RhCuAl (P3m1) (external pressure of 9 GPa) was studied in rev-vdW-DF2, where its volume equals 13 Å³ per atom.
wurtzite cadmium(II) selenide (P6_3mc) was studied in PBE+D3, where its lowest optical phonon at the zone centre (negative if imaginary) equals 23.10 cm⁻¹.
rock-salt CoO (Fm-3m) was studied in MS2 (remark: not the ground state), where its magnetic moment equals 1.3 μB per atom.
Within DFT (PBE), YCo3AlSi (P63/mmc) is found to have a volume of 14 Å³ per atom.
As measured, KNbO3 (P4mm) has a volume of 12.98 Å³/atom (diffraction). rhombohedral potassium metaniobate was studied in PET-OMat-S (machine-learned potential), where its volume equals 14 Å³ per atom.
Within MACE-MPA-0 (machine-learned potential), LuCu2InO4 (P-3m1) is found to have a volume of 15 Å³ per atom.
Within PBE+D3(BJ), WTiMo2Te8 (Pm) (+3% biaxial strain in the (010) plane) is found to have a density of states within about 0.4 eV of the Fermi level of 0.473 states/eV per atom, an energy relative to the unstrained cell of 12.76 meV/atom and a mean in-plane stress, positive in tension of 2.690 GPa.
Within r2SCAN+rVV10, NiAu (P4/mmm) (no spin) (remark: doubtful) is found to have a density of states within about 0.4 eV of the Fermi level of 1.077 states/eV per atom.
Fe3CoMn3 (Cm) (+0.5% biaxial strain in the (100) plane) was studied in MACE-MPA-0 (machine-learned potential), where its volume equals 11 Å³ per atom.
WSeTe (P-3m1) was studied in TPSS (remark: doubtful: it includes the strain energy of another functional's geometry), where its formation energy equals -0.3 eV per atom.
Within DFT (PBE), tetragonal SrHfO3 (I4/mcm) is found to have a lowest optical phonon at the zone centre (negative if imaginary) of -76.61 cm⁻¹, a mean electronic relative permittivity of 4.369, a long-wavelength refractive index (mean over directions) of 2.090 and a birefringence (extraordinary less ordinary index) of 0.030.
Bi4PO4I (C2/m) was studied in DFT-LDA, where its computed band gap equals 0.2 eV.